Computed values

rev-vdW-DF2 run on CuGeSSe (space group Pm) finished: cell volume per atom = 19.3 Å³/atom
GGA-PBE run on TaMoN (tantalum molybdenum nitride) (space group P4/nmm), (110) biaxial strain, ε = -2.25% finished: cell volume per atom = 12.0 Å³/atom; vs experimental value: unstrained TaMoN (P4/nmm): volume = 12.34 Å³/atom (diffraction)